{"formula": "Ca3PdGa3Ge2", "sg": "P-62m", "xc": "PET-OMAD-S (machine-learned potential)", "elastic constant C44 [GPa]": 58.96, "Poisson's ratio (Hill average)": 0.213, "longitudinal speed of sound in a polycrystal [km/s]": 4.852, "transverse speed of sound in a polycrystal [km/s]": 2.929, "elastic Debye temperature [K]": 356.2}
{"formula": "monoclinic AgCNS", "case": "+1.5% axial strain in the [100] direction", "xc": "evGW0@r²SCAN", "computed band gap [eV]": 3.92, "measured": "AgCNS (C2/c): band gap = 3.4 eV (powder, nanostructure, diffuse reflectance)"}
{"formula": "Ni2Co3Mn3", "sg": "Immm, no. 71", "case": "+3% biaxial strain parallel to (100)", "xc": "HSE12s", "density of states within about 0.2 eV of the Fermi level [states/eV per atom]": 0.517, "spin polarisation near the Fermi level [%]": -62.78, "largest spin moment on one atom [μB]": 3.868}
{"formula": "VHfS2Se2", "sg": "P-3m1, no. 164", "xc": "PBEsol+DMFT", "largest lasting moment of a d shell in the paramagnet [μB]": 0.881, "largest instantaneous moment of a d shell [μB]": 1.979, "mass enhancement of the quasiparticles": 1.872}
{"formula": "ScB4P5", "sg": "I-4, no. 82", "xc": "PBEsol", "formation energy [eV/atom]": -0.24}
{"formula": "Sc4SbTe2Se", "sg": "I4/mmm, no. 139", "xc": "MACE-MPA-0 (machine-learned potential)", "elastic constant C44 [GPa]": 21.86, "Poisson's ratio (Hill average)": 0.270, "longitudinal speed of sound in a polycrystal [km/s]": 4.513, "transverse speed of sound in a polycrystal [km/s]": 2.535, "elastic Debye temperature [K]": 289.9}
{"formula": "ZnRu3Hf4", "sg": "P4/mmm, no. 123", "case": "fixed Hf4Fe3Zn cell", "xc": "HSE03+SOC", "computed band gap [eV]": 0.00}
{"formula": "PrAlH6", "sg": "R-3m", "xc": "r²SCAN", "magnetic moment [μB/atom]": 0.25}